According to WC, Ba1 Bi1 F1 Mg1 [No. 129] ((001) plane strained biaxially by +2%) has a theoretical bandgap energy of 0.98 eV. Experiment gives unstrained Ba1 Bi1 F1 Mg1 (LaOAgS-type (1111) tetragonal, P4/nmm) a band gap of 0.9 eV (powder, diffuse reflectance).

According to r²SCAN, Pb1 S3 Sn1 Tl2 [No. 8] has a theoretical bandgap energy of 0.55 eV.

According to SOGGA, Ba1 Ni2 O8 Sr5 [No. 5] has a formation energy of -2.20 eV per atom.

At the HSE06+D3(BJ) level, S2 Se4 Sn2 Zr1 [No. 156] shows a min. optical phonon freq. at Γ (imag. as negative) of 25.45 1/cm.

At the mBEEF level, As2 Ti6 Zn1 [No. 189] shows an average volume per atom of 15.9 Å^3/atom.

According to r²SCAN, Cu1 Te4 Zn3 [No. 215] ((110) plane strained biaxially by +2%) has a theoretical bandgap energy of 0.00 eV.

At the GGA-PBEsol level, As8 Ge4 Mg1 Zn3 [No. 1] (remark: doubtful: the gap is so narrow that the bands may be inverted) shows a directional harmonic mean hole mass ⟨1/mh*⟩⁻¹ of 0.063 m0.

According to GGA-PBEsol, Pb5 Se6 Sn1 [No. 162] (remark: without LO-TO splitting) has a highest Γ-point phonon frequency of 146 1/cm.

At the r²SCAN level, Ga2Al3N5 [Imm2] shows a longest N–X distance (X = first-shell neighbor) of 1.962 Å.

According to HSE, Al1 Cl4 Hg2 In1 [No. 8] has a theoretical Eg^dir of 1.351 eV.

At the GGA-PBEsol level, Cd2 Hg1 S2 Te1 [No. 156] shows a unit cell dimension a of 4.287 Å, a c lattice constant of 10.53 Å, a ρ of 6.115 g/cm3 and a mean nearest-neighbour (NN) spacing of 2.570 Å.

According to vdW-DF3-opt2, Cu2 Hf1 Ir1 [No. 123] has a formation energy of -0.35 eV per atom.

According to DFT-LDA, Al4 Ba1 O8 Sr1 [No. 162] has an average volume per atom of 13.1 Å^3/atom.

At the SCAN+rVV10 level, Ti3AlC [Pm-3m] shows a theoretical bandgap energy of 0.00 eV.

At the GGA-PBEsol level, Ge4 Si1 Sn5 [No. 82] shows an elastic stiffness constant C33 of 85.17 GPa, an elastic stiffness constant C44 of 40.77 GPa, a highest Gamma-point phonon wavenumber of the calculated cell of 322.4 1/cm, an enthalpy of mixing ΔH_mix from the I4̄ end members Ge₉Si and Sn₉Si of 31.68 meV atom⁻¹, an isotropic Poisson ratio (VRH) of 0.250 and a HV (empirical estimate) of 4.912 GPa.

According to DFT-LDA, Mg2 S1 Te1 [No. 160] has an average volume per atom of 26.7 Å^3/atom.

According to vdW-DF-C09, Ca4 Se5 Sr2 Te1 [No. 5] (+2.25% shear, axes [100] and [010]) has a theoretical Eg^dir of 2.620 eV.

According to r²SCAN+D3(BJ), F4 La2 Sr1 Te2 [No. 139] (remark: without LO-TO splitting) has a highest Γ-point phonon frequency of 365 1/cm.

According to GGA-PBEsol, Li2AgBiCl6 [R3] has an elastic stiffness constant C13 of 19.32 GPa, an elastic stiffness constant C33 of 38.16 GPa, an elastic stiffness constant C44 of 8.35 GPa, an isotropic Poisson ratio (VRH) of 0.350, a speed of sound (longitudinal, polycrystalline) of 3.158 km s⁻¹ and a transverse sound velocity vt of the polycrystalline aggregate of 1.518 km s⁻¹.

According to vdW-DF3-opt2, F2 H4 P2 Sn1 [No. 12] has a CBM effective mass of 0.27 m0.

According to r²SCAN+rVV10+SOC, TaRhAu2 [P4/mmm] has an average volume per atom of 16.1 Å^3/atom.

At the GGA-PBEsol level, Nb2 Sb1 Ti1 [No. 40] shows an average volume per atom of 17.7 Å^3/atom.

At the HSE level, Cu1 Ge3 Ni1 O8 [No. 8] shows a theoretical bandgap energy of 3.56 eV.

According to GGA-PBEsol, Ca1 N4 Sr1 Zr2 [No. 99] has a formation energy of -1.43 eV per atom.

According to HSE, Mo8Si3Ge [P422] has a DOS within ~0.4 eV of EF of 0.587 states/eV per atom, a highest Gamma-point phonon wavenumber of the calculated cell of 479.2 1/cm and an enthalpy of mixing ΔH_mix from the I4/mcm end members Mo₂Si and Mo₂Ge of 6.522 meV atom⁻¹.

At the BEEF-vdW level, Co2 Ni1 Si3 [No. 12] shows an average volume per atom of 11.3 Å^3/atom.

According to HSE, TaVGe [P4/nmm] has an average volume per atom of 15.1 Å^3/atom.

At the DFT-LDA level, Ag2HfWO6 [R-3] shows a directional harmonic mean hole mass ⟨1/mh*⟩⁻¹ of 1.907 m0.

At the r²SCAN level, As3 Ga3 In1 N1 [No. 6] (ε_[001] = +2.4%, uniaxial) shows a unit cell dimension a of 6.314 Å, a unit-cell parameter b of 3.865 Å, a c lattice constant of 6.868 Å, a ρ of 5.576 g/cm3, a mean nearest-neighbour (NN) spacing of 2.237 Å and a d_min(N–first shell) of 1.972 Å.

At the r²SCAN level, Rb2MgICl3 [Immm] shows an avg. NN distance (Cl) of 2.516 Å.

At the r²SCAN level, As2 K3 Rb1 Zn1 [No. 160] (remark: without LO-TO splitting) shows a highest Γ-point phonon frequency of 327 1/cm.

According to PBEsol+DMFT, As1 Mn1 O1 Sc1 [No. 129] ((001) plane strained biaxially by -0.5%) has a largest long-lived d-shell local moment in the paramagnetic state of 3.149 μ_B and an instantaneous d-shell moment (maximum over sites) of 3.407 μ_B.